First-principles data

Compound & Symmetry & Case & Theory & Remark & Computed band gap [eV] & expt. \\
\hline
SrTa2O6 & Pbcn & - & HSE06 hybrid DFT & - & 6.08 & SrTa2O6 (orthorhombic, Pnma): band gap = 4.4 eV \\
ZrPbTl2Se4 & C2/c, no. 15 & - & HSE06 hybrid DFT & - & 1.08 & - \\
NaLi2Zn3P3 & R3m & - & HSE06 hybrid DFT & - & 1.88 & - \\
ScAgSe2 & R3m, no. 160 & - & HSE06 hybrid DFT & - & 1.69 & - \\
K4RbCsO3 & Ama2, no. 40 & - & HSE06 hybrid DFT & - & 3.21 & - \\
TbAsS & Pnma & - & DFT (PBE) & 4f levels left out & 0.00 & - \\
spinel Sc2MgSe4 & - & - & HSE06 hybrid DFT & - & 2.03 & optical gap = 2.3 eV (a weak edge, below a stronger one near 2.8 eV, at 295 K, from a Tauc plot of absorption, on a powder) \\
SnS & Ama2, no. 40 & - & HSE06 hybrid DFT & - & 0.72 & SnS (orthorhombic): band gap = 1.09 eV (indirect, bulk) \\
NiScAs & F-43m, no. 216 & - & HSE06 hybrid DFT & - & 0.71 & - \\
Al2AsP & P-4m2, no. 115 & - & r2SCAN meta-GGA & - & 1.59 & - \\
Ge & Ia-3 & - & HSE06 hybrid DFT & - & 0.00 & - \\
double perovskite CaBa2TeO6 & - & - & HSE06 hybrid DFT & - & 5.36 & - \\
Ti2CeB6 & P6/mmm, no. 191 & - & DFT (PBE) & - & 0.00 & - \\
Fe2CuNaSe4 & I-4, no. 82 & - & r2SCAN+rVV10 & - & 0.50 & - \\
CoOF & P42/m & - & r2SCAN+U & - & 1.66 & - \\
Ni2LaB2 & C2/c, no. 15 & - & r2SCAN meta-GGA & - & 0.00 & - \\
CuSbSe2 & P-3m1, no. 164 & - & HSE06 hybrid DFT & - & 0.36 & CuSbSe2 (phase not stated): band gap = 1.1 eV (approximate) \\
SnLaNa & Pnma, no. 62 & - & HSE06 hybrid DFT & - & 0.00 & - \\
SrAu2ThO4 & C2/m & - & DD-RSH-CAM with spin-orbit coupling & - & 4.47 & - \\
alpha-ThSi2-type LaSi2 & I41/amd & no spin & r2SCAN meta-GGA & - & 0.00 & LaSi2 (tetragonal, I41/amd): band gap = 0 eV (a metal, no gap) \\
CuLuS2 & P63mc, no. 186 & - & HSEsol & - & 2.26 & - \\
MnF3 & C2/c, no. 15 & - & r2SCAN+U & - & 0.63 & - \\
Cs2PbTa2O7 & Fmm2 & - & an optimally tuned hybrid with spin-orbit coupling & - & 4.51 & - \\
Li2ZnGeS4 & Pc & - & HSE06 hybrid DFT & - & 3.90 & band gap = 3.49 eV (β, monoclinic) \\
halite (NaCl) & - & - & HSE06 hybrid DFT & - & 6.65 & band gap = 8.97 eV \\
TaBiK2O6 & P4/mbm, no. 127 & - & r2SCAN meta-GGA & - & 0.00 & - \\
IrTeI & P3m1 & - & HSE06 hybrid DFT & - & 1.48 & - \\
layered RhLiO2 & - & - & HSE06 hybrid DFT & - & 3.36 & - \\
AlNi4Ti3 & P4/mmm, no. 123 & - & DFT (PBE) & - & 0.00 & - \\
NaMgF3 & P213 & - & r2SCAN meta-GGA & - & 7.31 & - \\
Rb2MgHfO4 & P2/m & - & G0W0 with spin-orbit coupling & - & 5.64 & - \\
Cs2SiP2 & Ibam, no. 72 & - & HSE06 hybrid DFT & - & 2.04 & - \\